LaCu3Cr4O12 in Im-3, no. 204; Slack's formula on r2SCAN+U's elastic constants; lattice thermal conductivity at 300 K from the Slack model: 14.7 W m-1 K-1
Mg3In2S6 in C2/m; Slack's formula on r2SCAN's elastic constants; lattice thermal conductivity at 300 K from the Slack model: 9.5 W m-1 K-1
LaYO2(O2) in Cm, no. 8; Slack's formula on r2SCAN's elastic constants; lattice thermal conductivity at 300 K from the Slack model: 8.1 W m-1 K-1
Hg2CdTe2S in Cmc21; Slack's formula on r2SCAN+rVV10's elastic constants; lattice thermal conductivity at 300 K from the Slack model: 0.461 W m-1 K-1
Ca3AlN3 in P21/c, no. 14; Slack's formula on r2SCAN's elastic constants; lattice thermal conductivity at 300 K from the Slack model: 4.9 W m-1 K-1
Y2ZrO5 in P21/c, no. 14; Slack's formula on r2SCAN's elastic constants; lattice thermal conductivity at 300 K from the Slack model: 5.3 W m-1 K-1
MgHfN2 in I41/amd, no. 141; Slack's formula on r2SCAN's elastic constants; lattice thermal conductivity at 300 K from the Slack model: 54.5 W m-1 K-1
wurtz-kesterite Ag2ZnSiS4; Slack's formula on r2SCAN+rVV10's elastic constants; lattice thermal conductivity at 300 K from the Slack model: 0.693 W m-1 K-1
Mg4Sb2O9 in P-3c1, no. 165; Slack's formula on r2SCAN's elastic constants; lattice thermal conductivity at 300 K from the Slack model: 8.9 W m-1 K-1
β-aluminium titanate; Slack's formula on r2SCAN's elastic constants; lattice thermal conductivity at 300 K from the Slack model: 15.8 W m-1 K-1; vs observed: thermal conductivity = 2 W/(m K)
LiTaTeO6 in R3, no. 146; Slack's formula on r2SCAN's elastic constants; lattice thermal conductivity at 300 K from the Slack model: 39.1 W m-1 K-1
hafnon (hafnium orthosilicate); Slack's formula on r2SCAN's elastic constants; lattice thermal conductivity at 300 K from the Slack model: 14.5 W m-1 K-1; vs observed: thermal conductivity = 11 W/(m K) (polycrystal, 295 K)
Mg3FeO4 in C2/m, no. 12; Slack's formula on r2SCAN+U's elastic constants; lattice thermal conductivity at 300 K from the Slack model: 37.56 W m-1 K-1
La2Be2O5 in C2/c; Slack's formula on r2SCAN's elastic constants; lattice thermal conductivity at 300 K from the Slack model: 8.6 W m-1 K-1; vs observed: thermal conductivity = 5 W/(m K) (laser rod material)
Ga4GeSb2Te in I-4; Slack's formula on r2SCAN's elastic constants; lattice thermal conductivity at 300 K from the Slack model: 7.2 W m-1 K-1
LiNdCl4 in I41/a, no. 88; Slack's formula on r2SCAN+rVV10's elastic constants; lattice thermal conductivity at 300 K from the Slack model: 0.5 W m-1 K-1